Computed values

trigonal Al5GaN6 (space group P31m) / PBE0@PBE / computed largest gap near EF 5.601 eV / computed E_LUMO − E_HOMO 5.601 eV
cubic Mg4TeO7 (space group F-43m) / GGA-PBE / computed largest gap near EF 0.826 eV / computed E_LUMO − E_HOMO 0.826 eV
hexagonal MgCd2S3 (space group P63mc), Hg on the Cd site (Hg_Cd) (site 2 of 2), 1-in-12 replacement / PBE+D3(BJ) / computed largest gap near EF 1.475 eV / computed E_LUMO − E_HOMO 1.475 eV
monoclinic Cu3In2AlO6 (space group C2/m), neutral vacant Cu site (Va_Cu) (4-fold site), 36-atom supercell / GGA-PBE / computed largest gap near EF 0.874 eV / computed E_LUMO − E_HOMO 0.000 eV
orthorhombic InGaPAs (space group Pmm2), neutral vacant As site (Va_As), 32-atom supercell / r2SCAN+D3(BJ)-ATM / computed largest gap near EF 0.337 eV / computed E_LUMO − E_HOMO 0.000 eV
BaAl2Si2O8 (space group P-3), Ga substituting for Si, 1 in 6 / GGA-PBEsol / computed largest gap near EF 4.718 eV / computed E_LUMO − E_HOMO 0.000 eV
GaLuO3 (space group Cm), neutral Ga vacancy (4-fold site), 30-atom cell / r2SCAN+D4 / computed largest gap near EF 2.650 eV / computed E_LUMO − E_HOMO 0.000 eV
HfSiC2 (space group P3m1) / r²SCAN / computed largest gap near EF 1.233 eV / computed E_LUMO − E_HOMO 1.233 eV
RbNiCl3 (space group P63/mmc), Li substituting for Ni, 1 in 6 / HSE06 / computed largest gap near EF 3.343 eV / computed E_LUMO − E_HOMO 0.193 eV / net magnetic moment of the simulation cell (spin only) 9 μ_B / largest on-site spin moment 1.568 μ_B
cubic K4Br3Cl (space group Pm-3m), S on the Br site (S_Br), 1-in-12 replacement / GGA-PBE / computed largest gap near EF 3.333 eV / computed E_LUMO − E_HOMO 0.350 eV
rhombohedral SnSi4C5 (space group R3m), Ge on the Si site (Ge_Si) (site 4 of 4), 1-in-28 replacement / PBE0+D3(BJ) / computed largest gap near EF 2.559 eV / computed E_LUMO − E_HOMO 2.559 eV
antifluorite disodium oxide, Li on the Na site (Li_Na), 1-in-32 replacement / HSE06@PBE / computed largest gap near EF 3.628 eV / computed E_LUMO − E_HOMO 3.628 eV
8H-SiC (space group P63mc), P substituting for Si (site 3 of 4), 4.17% P / GFN1-xTB (tight binding) / computed largest gap near EF 1.980 eV / computed E_LUMO − E_HOMO 0.000 eV; vs experiment: undoped SiC (8H, P63mc): band gap = 2.86 eV (indirect, exciton gap)
hexagonal zinc(II) sulfide, Al on the Zn site (Al_Zn), 1-in-18 replacement / LDA / computed largest gap near EF 2.002 eV / computed E_LUMO − E_HOMO 0.000 eV; vs experiment: undoped ZnS (2H, P63mc): band gap = 3.91 eV (2 K, gap at Gamma)
hexagonal MoSSe (space group P-6m2) / optB86b-vdW / computed largest gap near EF 0.588 eV / computed E_LUMO − E_HOMO 0.588 eV; vs experiment: MoSSe (P3m1): optical gap = 1.78 eV (film, 1 layer, 0 K, photoluminescence of the neutral exciton)
tetragonal sodium iodide (space group I4/mmm), with -1.2% equibiaxial strain applied parallel to (001) / GGA-PBEsol / computed largest gap near EF 3.637 eV / computed E_LUMO − E_HOMO 3.637 eV; vs experiment: unstrained NaI (Fm-3m): band gap = 5.89 eV
monoclinic K5Cl3Br2 (space group C2/m), S on the Cl site (S_Cl) (site 2 of 2), with 16.7% sulfur / LDA / computed largest gap near EF 3.174 eV / computed E_LUMO − E_HOMO 0.027 eV
rhombohedral Mg4ZnO5 (space group R-3m), Au on the Mg site (Au_Mg) (site 2 of 2), 1-in-16 replacement / GGA-PBE / computed largest gap near EF 0.621 eV
Bi4V4O15Cl (space group P1) / PBE0 (remark: doubtful) / computed largest gap near EF 3.305 eV
ZnSnPAs (space group Pmm2) / r²SCAN / computed largest gap near EF 0.428 eV / computed E_LUMO − E_HOMO 0.428 eV
orthorhombic barium iodide / HSE06@PBE / computed largest gap near EF 4.397 eV / computed E_LUMO − E_HOMO 4.397 eV
ZrSnSe4 (space group P-3m1), neutral Sn vacancy, 24-atom cell / GLLB-SC / computed largest gap near EF 0.575 eV / computed E_LUMO − E_HOMO 0.575 eV
tetragonal InGaAl2N4 (space group P-42m), Pb on the In site (Pb_In), 1-in-4 replacement / r²SCAN / computed largest gap near EF 1.762 eV / computed E_LUMO − E_HOMO 0.000 eV
HfZr3O8 (space group I-42m) / LDA / computed largest gap near EF 4.078 eV / computed E_LUMO − E_HOMO 4.078 eV